First-principles data

compound	symmetry	method	result	expt.
AgS4TiZr	Imm2, #44	HSE06	theoretical band gap 0.36 eV	-
LaInBi3	P21/m	r2SCAN+rVV10	unscreened plasma energy of free electrons 2.96 eV; least unscreened plasma energy over polarisations 1.93 eV; lowest plasmon 12.47 eV; plasmonic quality −ε1/ε2 at 633 nm 0.07; sunlight absorbed by an opaque piece 37 %; daylight through a 10 nm film 16 %	-
Cs4S4Sn	P4_2/nmc, #137	r2SCAN	r2SCAN gap without the coupling 2.93 eV	-
AcNa2PaSe4	P2/m, #10	r2SCAN+rVV10	mean Bader charge (Na) 0.86 e; mean Bader charge (Ac) 1.92 e; mean Bader charge (Pa) 1.91 e; mean Bader charge (Se) -1.39 e	-
Zr4Rh7Si6	Im-3m	r2SCAN	interband ε2 (0.5 eV) 0.61; interband ε2 (0.75 eV) 4.2; interband ε2 (1 eV) 23; interband ε2 (1.25 eV) 23; interband ε2 (1.5 eV) 25; interband ε2 (2 eV) 22	-
Rb2KInF6	P21/c	r2SCAN	elastic constant (C44) 13.1 GPa; elastic constant (C55) 11.3 GPa; elastic constant (C66) 19.6 GPa; elastic constant (C15) -1.1 GPa; elastic constant (C25) 1.9 GPa; elastic constant (C35) -2.4 GPa	-
La6Sb3Se2Te	C2/m, #12	r2SCAN+rVV10	resistivity times mean free path along worst axis 29.3 ×10⁻¹⁶ Ω m²	-
ClI	P2_1/c, #14	r2SCAN+rVV10 shifted to the HSE06 gap	refractive index at 589 nm (at 21° from c) 1.81; refractive index at 589 nm (along b) 2.74; refractive index at 589 nm (at 20° from a) 3.23	-
BCF6K	P2_1/c, #14	r2SCAN	gap slope with pressure 242 meV/GPa; theoretical gap slope with log volume -4.41 eV; theoretical least direct gap slope with log volume -4.65 eV; hydrostatic bulk modulus 18.2 GPa	-
Ag6CuF12	R-3, #148	r2SCAN	magnetic moment 0.05 μB per atom	-
LaSiTc	P4/nmm, #129	r2SCAN	interband ε2 (0.5 eV) 52; interband ε2 (0.75 eV) 53; interband ε2 (1 eV) 37; interband ε2 (1.25 eV) 17; interband ε2 (1.5 eV) 16; interband ε2 (2 eV) 15	-
CoPd5Te	P4/mmm, #123	r2SCAN	states at Fermi level with spin-orbit coupling 0.34 per eV per atom	-
AcB2O6Rb3	P-3m1, #164	HSE06	theoretical band gap 4.34 eV	-
Au7Cu5La	Imm2, #44	r2SCAN	mean Bader basin volume (La) 19.5 Å³; mean Bader basin volume (Cu) 11.8 Å³; mean Bader basin volume (Au) 19.5 Å³	-
C13H14F3NO3	P2_1, #4	r2SCAN+rVV10 shifted to the HSE06 gap	onset of direct absorption at 1 per μm 4.86 eV; theoretical onset above band gap 0.02 eV; onset of direct absorption at 10 per μm 5.09 eV; direct absorption at 589 nm 0.00 per μm; efficiency of an ideal solar cell 0.5 μm thick by direct absorption 0.0 %	-
scacchite (Cl2Mn)	-	r2SCAN+U+rVV10	hole mass (in the ab plane) 1.9 m_e	-
CH7F5N6O2S	P-1, #2	r2SCAN+rVV10	volume 9.3 Å³ per atom	volume = 10.11 Å³/atom (293 K, diffraction)
Al6CuGa12	R-3, #148	r2SCAN	resistivity times mean free path along worst axis 14.0 ×10⁻¹⁶ Ω m²	-
C4H6ClN3Zn	P2_1/c, #14	r2SCAN+rVV10	bulk modulus 22 GPa	-
F5NaORb2Zr	I4mm, #107	r2SCAN	formation energy -3.37 eV per atom	-
hexagonal Ga3Pu	-	r2SCAN	electrons per atom (filled shells, Pu 6d) 2.7; band centre from the Fermi level (filled shells, Pu 6d) -2.86 eV; electrons per atom (filled shells, Pu 5f) 5.4; band centre from the Fermi level (filled shells, Pu 5f) -0.85 eV; electrons per atom (filled shells, Ga 4s) 1.0; band centre from the Fermi level (filled shells, Ga 4s) -5.89 eV	-
ZnPdCl6	P-31c	r2SCAN+rVV10 shifted to the HSE06 gap	refractive index at long wavelengths 2.30; electronic permittivity 5.29; refractive index at 589 nm 2.56; birefringence at long wavelengths 0.047; birefringence at 589 nm 0.063; onset of direct absorption at 1 per μm 2.74 eV	-
INaO6Pd	P312, #149	r2SCAN	electron mass (in the ab plane) 2.6 m_e; electron mass (along c) 3.9 m_e	-
I2O8Pu	P2_1/c, #14	r2SCAN+rVV10	electron effective mass 25.00 electron masses	-
HgI2Na2S	Cmcm, #63	r2SCAN+rVV10	formation energy -1.04 eV per atom	-
In2Te3	Imm2, #44	r2SCAN + spin-orbit coupling	valence spin splitting 7 meV; valence spin splitting coefficient α 0.42 eV Å; conduction spin splitting 10 meV; conduction spin splitting coefficient α 0.50 eV Å	-
HfSc2Zn8	C2/m, #12	r2SCAN	formation energy -0.26 eV per atom	-
Pb5STe4	R-3m, #166	r2SCAN+rVV10	volume 32.4 Å³ per atom	-
FeHf2Zn	P4/mmm, #123	r2SCAN	volume 16.9 Å³ per atom	-
C20H20Cl2CoN4O10	P-1, #2	r2SCAN+rVV10 shifted to the HSE06 gap	refractive index at long wavelengths 1.70; electronic permittivity 2.91; refractive index at 589 nm 1.74; birefringence at long wavelengths 0.317; birefringence at 589 nm 0.353; Abbe number 30	-
Rb2LiTiSb2	Ibam	r2SCAN+rVV10 shifted to the HSE06 gap	refractive index at 589 nm (along a) 3.07; refractive index at 589 nm (along b) 2.82; refractive index at 589 nm (along c) 3.84	-
Ni2YZn	P6_3/mmc, #194	r2SCAN	resistivity times mean free path along worst axis 14.8 ×10⁻¹⁶ Ω m²	-